NbW3CN3 (space group Cm, No. 8)
functional: DFT-PBE
volume: 11 Å³ per atom

PbZrBr6, sheet, -1.5% biaxial strain in its plane
functional: PET-OMAD-S (machine-learned potential)
energy relative to the unstrained cell: 1.203 meV/atom
mean in-plane stress, positive in tension: -0.221 N/m

CaCeCuO4 (space group Aem2, No. 39), +1% biaxial strain in the (001) plane
functional: MACE-MPA-0 (machine-learned potential)
volume: 13 Å³ per atom

BaSrSnPbO6 (space group Pmm2)
functional: DFT-PBEsol
remark: doubtful: it includes the strain energy of another functional's geometry
formation energy: -2.0 eV per atom

MgPtTiO4 (space group Imma), +1% uniaxial strain along [001]
functional: DFT-PBEsol
calculated band gap: 0.0 eV

Mn2SbBr (space group R3m, No. 160)
functional: rev-vdW-DF2
calculated band gap: 0.0 eV

KLaO2 (space group R-3m)
functional: DFT-PBEsol
hole mass (harmonic mean over directions): 1.552 m_e

Os (space group P63/mmc), -1% uniaxial strain along [11-20]
functional: DFT-PBEsol
calculated band gap: 0.0 eV
experimental value: unstrained Os (P63/mmc): band gap 0 eV (a metal, no gap)

TiVO4 (space group Cmmm, No. 65), +4.5% uniaxial strain along [001]
functional: DFT-PBE
density of states within about 0.2 eV of the Fermi level: 0.630 states/eV per atom
spin polarisation near the Fermi level: 99.97 %
largest spin moment on one atom: 0.989 μB
energy relative to the unstrained cell: 18.61 meV/atom
uniaxial stress, positive in tension: 10.28 GPa

SiGe5N8 (space group I-4, No. 82), -2% biaxial strain in the (001) plane
functional: DFT (r2SCAN)
remark: doubtful
hole mass (harmonic mean over directions): 1.452 m_e

NaAgClBr (space group R3m, No. 160), -0.75% biaxial strain in the (0001) plane
functional: DFT-PBEsol
static dielectric constant: 9

Tl2Pb2CuO6 (space group I4/mmm, No. 139), at 7.5 GPa
functional: DFT (LDA)
calculated band gap: 0.0 eV

In4PAs3 (space group Pmm2)
functional: DFT (LDA)
volume: 27 Å³ per atom

Zn4SeO7 (space group F-43m, No. 216)
functional: DFT-PBEsol
calculated band gap: 0.0 eV

ZrCo6Ge3Si3 (space group P-6m2)
functional: PET-OMAD-S (machine-learned potential)
volume: 12 Å³ per atom

Hf5N5O2 (space group C2/m, No. 12)
functional: DFT-PBEsol
formation energy: -2.3 eV per atom

SnGeSiN4 (space group Pm)
functional: SevenNet-l3i5 (machine-learned potential)
volume: 13 Å³ per atom

ScBiAl2O6 (space group P4/mmm, No. 123), on the lattice of LuBiAl2O6
functional: DFT-PBEsol
electron effective mass: 0.53 electron masses

Ca2AuN (space group Fm-3m, No. 225), at 5 GPa
functional: LAK
electron effective mass: 0.18 electron masses

Sc2GaAlO6 (space group R3, No. 146), -3% biaxial strain in the (0001) plane
functional: DFT-PBEsol
energy relative to the unstrained cell: 26.43 meV/atom
mean in-plane stress, positive in tension: -13.68 GPa

CoWP (space group Pnma, No. 62), +1% biaxial strain in the (001) plane
functional: DFT-PBE
remark: doubtful: the average over energy may be far from the value at the Fermi level itself, and can even change the other way
density of states within about 0.4 eV of the Fermi level: 0.629 states/eV per atom

Ga5BAs6 (space group P3m1, No. 156)
functional: rSCAN
remark: doubtful: so small a gap may close between the k-points
calculated band gap: 0.0 eV

Cd7S5Se2 (space group R3m), -1% uniaxial strain along [1-100]
functional: Stillinger-Weber (force field)
energy relative to the unstrained cell: 0.787 meV/atom
uniaxial stress, positive in tension: -0.982 GPa

Hf2GeO6 (space group P-3m1, No. 164)
functional: DFT (r2SCAN)
electron effective mass: 0.90 electron masses

Ba4TiSnO8 (space group C2/m, No. 12)
functional: SevenNet-0 (machine-learned potential)
volume: 16 Å³ per atom

PdAu3 (space group P-6m2, No. 187)
functional: r²SCAN+rVV10
density of states within about 0.2 eV of the Fermi level: 0.390 states/eV per atom
mean Fermi velocity: 8.623 10⁵ m/s
shear modulus (Hill average): 32.13 GPa
Young's modulus (Hill average): 90.66 GPa
elastic constant C11: 235.5 GPa
elastic constant C12: 165.8 GPa

Li4WO4 (space group I4/m, No. 87)
functional: revTPSS
calculated band gap: 0.0 eV

CdSc2S4 (space group Ama2, No. 40)
functional: MACE-MPA-0 (machine-learned potential)
shear modulus (Hill average): 24.81 GPa
Young's modulus (Hill average): 65.25 GPa
highest zone-centre vibration of the computed cell: 363.7 cm⁻¹
energy relative to the I-4 order: -38.19 meV/atom
Poisson's ratio (Hill average): 0.315
longitudinal speed of sound in a polycrystal: 5.189 km/s

ScAlAs2 (space group P3m1, No. 156)
functional: DFT (LDA)
volume: 25 Å³ per atom

CdZnSe2 (space group P3m1, No. 156), +1.5% uniaxial strain along [0001], other dimensions held
functional: DFT-PBEsol
electron effective mass: 0.06 electron masses

Li2PdIn (space group F-43m, No. 216), -2% uniaxial strain along [111]
functional: DFT-PBEsol
remark: doubtful: it includes the strain energy of another functional's geometry
energy relative to the unstrained cell: -1.079 meV/atom

rutile VO2 (space group P4_2/mnm, No. 136)
functional: DFT-PBEsol
remark: doubtful
density of states within about 0.2 eV of the Fermi level: 0.506 states/eV per atom
largest spin moment on one atom: 0.800 μB